With DD-r2SCANH, we obtain for GaSbO4 [No. 30] a calculated band-gap energy of 4.0 eV.

Calculations on the (10-10) surface of D019 Ti3In [No. 194] (5.1 Å thin film) with HSE06 yield a calculated band-gap energy of 0.0 eV.

Calculations on a (11-20) film of Y2PtTe (about 10 Å thick (on the ordered crystal's own axes), with Pd for the outermost Pt) with PBEsol yield a calculated band-gap energy of 0.0 eV.

Calculations on the (100) surface of Pt2Cu intermetallic [No. 62] (7.6 Å thin film) with HSE06 yield a calculated band-gap energy of 0.0 eV.

With SOGGA, we obtain for NpOSe [No. 129] (remark: doubtful) a calculated band-gap energy of 0.0 eV.

With r2SCAN, we obtain for the (010) surface of RhSbO4 [No. 14] (6.9 Å thin film) (remark: doubtful: a label or description may not fit the structure that was computed) a calculated band-gap energy of 0.7 eV.

With HSE06, we obtain for the (11-20) surface of SnTe (tin telluride) [No. 194] (10.8 Å thin film) a calculated band-gap energy of 0.0 eV. As measured, bulk SnTe (Fm-3m) has a band gap of 0.18 eV.

Calculations on the (001) surface of TaPt2 [I4/mmm] (8.4 Å film) with HSEsol yield a calculated band-gap energy of 0.0 eV.

Calculations on BaNi2Si (barium nickel silicide) [No. 194] with HSE06 yield a calculated band-gap energy of 0.0 eV.

Calculations on the (10-10) surface of Cd2ZnSe3 [P31m] (6.3 Å film) with PBEsol yield a calculated band-gap energy of 2.0 eV. Measurements on bulk Cd2ZnSe3 (alloy, P63mc) find a band gap of 1.99 eV (295 K, photoluminescence).

Calculations on the (001) surface of InAu2SnBi [C2/m] (8.1 Å film) with r2SCAN yield a calculated band-gap energy of 0.0 eV.

With HSE06, we obtain for Cs4Pb4I7Cl5 [Pm] a calculated band-gap energy of 3.3 eV.

Calculations on a sheet of RhPCl2 [P3m1] (2 layers) with vdW-DF2 yield a calculated band-gap energy of 0.9 eV.

Calculations on a (001) surface slab of PbCl2 (lead chloride) (around 9 Å in thickness) with HSE06@PBE yield a calculated band-gap energy of 4.4 eV.

Calculations on AgZnGaSe3 [Cm] with N12-SX yield a calculated band-gap energy of 1.1 eV.

With r2SCAN+rVV10, we obtain for a sheet of VMn3Te8 [R-3m] (2 layers) a calculated band-gap energy of 0.0 eV.

With v2-sregTM, we obtain for a two-dimensional crystal of BiIn3Te6 (bismuth indium telluride) [No. 11] (thickness of 2 layers) a calculated band-gap energy of 0.2 eV.

With PBEsol, we obtain for a (11-20) film of Ag5Al (about 9 Å thick ({110} on the underlying cubic axes), with Cd for the outermost Ag) a calculated band-gap energy of 0.0 eV.

Calculations on a (010) surface slab of PbS2 (lead sulfide) (thickness ~10 Å, Sn replacing the outermost Pb atoms) with PBEsol yield a calculated band-gap energy of 0.4 eV.

With HSE06, we obtain for the (100) surface of In3BiTe4 (indium bismuth telluride) [No. 139] (12.5 Å thin film) a calculated band-gap energy of 0.0 eV.

With HSE06, we obtain for the (010) surface of Cr4Ni intermetallic [No. 69] (7.7 Å thin film) a calculated band-gap energy of 0.0 eV.

Calculations on the (100) surface of Ni3Al2 [Fdd2] (6.3 Å film) with HSE06 yield a calculated band-gap energy of 0.0 eV.

With HSE06, we obtain for the (11-20) surface of TiMoAlC (titanium molybdenum aluminum carbide) [No. 186] (7.5 Å thin film) a calculated band-gap energy of 0.0 eV.

With LAK, we obtain for Sr2Nb2O7 (strontium niobium oxide) [No. 36] a calculated band-gap energy of 3.3 eV. When it is measured, the band gap is 3.9 eV (layered perovskite).